DFT results

wurtzite indium arsenide (P6_3mc, hexagonal) | PBE+D3 | cell volume per atom: 29.1 Å3/atom [lab value: InAs (F-43m): volume 27.79 Å³/atom (diffraction)]